rock-salt CaS [Fm-3m], (001) surface, 8.5 Å film / PW91 / γ_surf: 0.43 J m-2
tetragonal K2PdCl4 [P4/mmm], neutral missing K atom, 28-atom simulation cell, +0.75% equibiaxial strain parallel to (001) / HSEsol / computed widest DOS gap near the Fermi level EF: 2.652 eV / net spin magnetisation per cell: 1 Bohr magnetons / maximum spin magnetic moment on a single atom: 0.124 Bohr magnetons; vs experiment: undoped K2PdCl4 (P4/mmm): optical gap = 1.83 eV (single crystal, 8 K, optical absorption)
tetragonal PtNi3Al4 [P4/mmm], neutral Pt-on-Al antisite defect (13-fold site), supercell of 32 atoms / DFT (r2SCAN) / average outward relaxation of the first-neighbor shell around the defect: 0.059 Å / maximum host-atom displacement: 0.159 Å
CoNi2Si6 [I4/mmm], (100) surface, 7.6 Å film / DFT-PBEsol / γ_surf: 1.63 J m-2
B1 HfN(001) surface, thickness t = 4.5 Å / DFT-PBEsol / workfunction: 2.84 eV; vs experiment: HfN (Fm-3m): work function = 3.7 eV
HP3-SiS2(110) surface, thickness t = 7.6 Å / MS2 / computed minimum direct energy gap: 2.702 eV
CrB-type NiB, neutral missing Ni atom, B-rich limit, 24-atom supercell / DFT-PBE / formation energy: 1.24 eV
anti-K2NiF4-type Ca4Bi2O(100) surface, thickness t = 4.7 Å / DFT-PBEsol / mean nearest-neighbor separation: 2.635 Å / height difference between the highest and lowest nuclei in the film: 3.367 Å / minimum nearest-neighbour distance: 2.348 Å
cubic SiGe7 [P-43m] / PET-MAD-S 1.6 (machine-learned potential) / volume per atom: 22.5 A^3/atom
cubic TiCo2Hg [Fm-3m] / DFT-PBE / volume per atom: 13.9 A^3/atom
trigonal TaNb2CN2 [P3m1], substitutional Bi on the Nb site (next to 6 N), 25% Bi doping / DFT-PBE / lattice parameter a: 3.055 Å / unit cell dimension c: 9.125 Å / average distance from the dopant site to its 6 nearest neighbors: 2.837 Å / per-atom volume change ΔV/V0: 10.46 %
trigonal SnC [P3m1], substitutional N on the C site (site 1 of 3), 1 in every 12 substituted / DFT-PBE / energy of substitution: 0.00 eV
rhombohedral ZrWTi2C4 [R-3m] / DFT-PBEsol / volume per atom: 10.6 A^3/atom
orthorhombic MoGeSi(010) surface [Fdd2], thickness t = 8.8 Å / DFT-PBEsol / DOS near EF (about ±0.2 eV): 0.651 states/eV per atom
orthorhombic CoWP(010) surface [Pnma], thickness t = 5.6 Å / DFT (LDA) / DOS near EF (about ±0.2 eV): 0.943 states/eV per atom
monoclinic Ga2SeS [C2/m] / PBE+D3(BJ) / heat of formation: -0.64 eV atom⁻¹
monoclinic ZrTi3O8 [Cm], neutral missing Ti atom (site 2 of 3), 36-atom simulation cell, with respect to the elemental phases / DFT-PBEsol / formation energy: 15.77 eV
cubic ScLiSn [F-43m], neutral Sn-on-Sc antisite defect, supercell of 24 atoms / DFT-PBEsol / DOS near EF (about ±0.4 eV): 0.290 states/eV per atom
rhombohedral Ga2Al2SbAs3 [R3m] / PET-MAD-S 1.6 (machine-learned potential) / volume per atom: 24.4 A^3/atom
BC8, 2D sheet, two solute atoms near each other / DFT-PBE / energy of the pair relative to the two isolated defects: 1.026 eV
cubic Mg3As2 [Pn-3m] / DFT-PBEsol / volume per atom: 23.4 A^3/atom; vs experiment: volume = 22.70 Å³/atom (diffraction)
monoclinic Sn2SiGe3(010) surface [Cm], 8.5 Å thick hydrogen-passivated film / DFT (r2SCAN) / valence band maximum below the vacuum level: 4.77 eV
tetradymite-type Sb2SeTe2, 2D sheet, 1L / revPBE+D3 / valence band maximum below the vacuum level: 4.87 eV
trigonal SnGe3(10-10) surface [P-3m1], 10.8 Å thick hydrogen-passivated film / DFT (LDA) / EA: 3.74 eV